With r2SCAN, we obtain for TaRh2 (#63) a volume of 15 Å³ per atom. Calculations on Mg3TiRh4 (P4/mmm) with MACE-MPA-0 (machine-learned potential) yield a volume of 15 Å³ per atom. With LDA, we obtain for CsZnTlF4 (Fmm2) a volume of 16 Å³ per atom. Calculations on RbTlIn2Cl4 (#10) with HSE06 yield a volume of 35 Å³ per atom. Calculations on YZn2Ga (#194) with r2SCAN yield a volume of 18 Å³ per atom. With PBEsol, we obtain for YScIr6B (F-43m) a volume of 15 Å³ per atom. Calculations on Ag2ZnTiSe4 (#5) with r2SCAN yield a volume of 25 Å³ per atom. With r2SCAN, we obtain for CaIrNiP2 (#119) a volume of 15 Å³ per atom. With LDA, we obtain for Sr2As5P (#8) a volume of 23 Å³ per atom. With PBEsol, we obtain for HfTi3Ta4Si4 (#38) a volume of 17 Å³ per atom. With PBEsol, we obtain for Nb2W4Mo3 (P-3m1) a volume of 16 Å³ per atom. With rev-vdW-DF2, we obtain for WMoS3Te (#8) a volume of 20 Å³ per atom. With r2SCAN, we obtain for Ni2In3Sn (#224) a volume of 20 Å³ per atom. With r2SCAN, we obtain for CaCoSb2 (#129) a volume of 23 Å³ per atom. Calculations on Cu3Co2Pt4 (#12) with MACE-MPA-0 (machine-learned potential) yield a volume of 14 Å³ per atom. With HSE06+D3, we obtain for AuAsTe (#29) a volume of 26 Å³ per atom. With PBEsol, we obtain for Ga2AlB2P5 (#8) a volume of 16 Å³ per atom. Calculations on Na3Ca2BiO6 (#70) with HSE06 yield a volume of 13 Å³ per atom. Measurements on it find a volume of 13.41 Å³/atom (294 K, diffraction). Calculations on Np2TaRh9 (P-3m1) with LDA yield a volume of 15 Å³ per atom. With SG4, we obtain for Ti6CuTe2 (#189) a volume of 17 Å³ per atom. With MACE-MPA-0+D3(BJ) (machine-learned potential), we obtain for Cs2KMoBr6 (#225) a volume of 37 Å³ per atom. With r2SCAN, we obtain for Cd5S2Se3 (#8) a volume of 27 Å³ per atom. With MS0, we obtain for Ta5Pd (#2) a volume of 17 Å³ per atom. Calculations on Fe2As2SbP (#12) with PET-OMat-S (machine-learned potential) yield a volume of 16 Å³ per atom.